First-principles data

Within PBEsol+SOC, a V_Ge× center (6-fold site) in ordered Sn1.5GeSi0.5N4 in R3m (supercell size: 56 atoms) (remark: doubtful: the moment doesn't fit the electron count, so bands are partly filled on this k-mesh) is found to have a net spin moment of the cell of 3.734 μB, a largest spin moment on one atom of 0.379 μB and a largest orbital moment on one atom, in size of 0.001 μB. Ag12Al5Ga in P-62m was studied in r²SCAN+rVV10, where its density of states within about 0.4 eV of the Fermi level equals 0.257 states/eV per atom and its energy of mixing from Ag2Al and Ag2Ga in the P-62m structure equals 1.073 meV/atom. the (10-11) LaMn6Sn4Ge2 surface in P6/mmm (t_film = 8.1 Å) was studied in LDA, where its density of states within about 0.2 eV of the Fermi level equals 0.717 states/eV per atom, its spin polarisation near the Fermi level equals -7.37 % and its largest spin moment on one atom equals 3.516 μB. Within r2SCAN, Cs2Li2TiSe4 in C222 is found to have a volume of 30.8 Å³/atom. Within HSE06, a Hf_W center in Nb4WC2N3 in P-6m2 (on 1 of 4 sublattice sites) is found to have a substitution energy of -2.60 eV. Within PBEsol, the (010) LiFeAl2O6 surface in C2/m (t_film = 8.4 Å) (remark: not the ground state) is found to have an electron affinity of 5.76 eV. A P_O center in LiH2OCl in Pmma (on 1 of 8 sublattice sites) was studied in PBEsol, where its substitution energy equals 5.87 eV. A C_O center (site 5 of 5) in Y2GeO5 (yttrium oxyorthogermanate) in C2/c (on 1 of 20 sublattice sites) was studied in PBEsol, where its substitution energy equals 8.46 eV. The (110) surface of V5MoFe4 in P4/mmm (8.2 Å film) was studied in PBEsol, where its net magnetic moment equals 0.00 μB/atom. Within PBEsol, the (100) Hf3Te surface in I-4 (t_film = 11.1 Å) is found to have a work function of 3.56 eV. A (110)-oriented film of YAg2In (about 10 Å thick, with gold in place of the outermost silver) was studied in PBEsol, where its mean distance to the nearest neighbour equals 2.912 Å, its height between the outermost atoms equals 7.641 Å and its distance from a replaced site to the nearest atom of the rest of the film equals 2.889 Å. A Br_O center in MgAl2O4 (magnesium aluminate) in I4_1/amd (on 1 of 16 sublattice sites) was studied in MACE-MPA-0 (machine-learned potential), where its substitution energy equals 6.85 eV. Within vdW-DF3-opt2, ordered Nb3Te0.5S0.5 in Pm-3 is found to have a density of states within about 0.4 eV of the Fermi level of 0.575 states/eV per atom and a highest zone-centre vibration of the computed cell of 276.7 cm⁻¹. Within r2SCAN, Pt3Cu16Au2Zn3 in P1 (middle pair) is found to have a shortest distance between the two Au atoms of 3.587 Å. Within PBEsol, the (100) Sc4CS3 surface in I4/mmm (t_film = 12.6 Å) is found to have a work function of 2.99 eV. Within PBEsol+D3(BJ), Cu2GeSe3 (copper germanium selenide) in Cmc2_1 (remark: doubtful: it includes the strain energy of another functional's geometry) is found to have a formation energy of -0.04 eV/atom. Experiment gives Cu2GeSe3 (Cc) a formation enthalpy of -173.9 kJ/mol, or -0.3004 eV/atom (powder, 298 K, EMF with a solid Cu+ electrolyte). Within HSEsol, the (110) Hf5MnRh4 surface in P4/mmm (t_film = 9.0 Å) (remark: doubtful: it includes the strain energy of another functional's geometry) is found to have a surface energy of 1.48 J/m2. the (010) Cd2ZnTe3 surface in Cc (t_film = 20.2 Å) was studied in vdW-DF2, where its ionization energy equals 5.47 eV. Within PBEsol, MgSc4AgZn2 in R-3m is found to have a lowest optical phonon at the zone centre (negative if imaginary) of 63.89 cm⁻¹. Within LDA, a (100) film of NbNiAs (about 9 Å thick, with P for the outermost As) is found to have a density of states within about 0.2 eV of the Fermi level of 0.580 states/eV per atom. La2Zn5Al3 in P-4m2 was studied in r2SCAN, where its lattice constant a equals 4.339 Å and its lattice constant c equals 10.57 Å. VCo2Ga in Fm-3m was studied in PBEsol, where its volume equals 11.5 Å³/atom. In the lab, it shows a volume of 12.08 Å³/atom (diffraction). Within PBEsol, Ga7FeN in I4mm is found to have a formation energy of 0.18 eV/atom. Within MS1, a H_i× center in CsLiHgF6 in P312 (supercell size: 27 atoms) (remark: doubtful: the cells may differ in a second way, such as a distortion that only some of them made, so their differences needn't come from the stated change) is found to have a density of states within about 0.4 eV of the Fermi level of 0.384 states/eV per atom.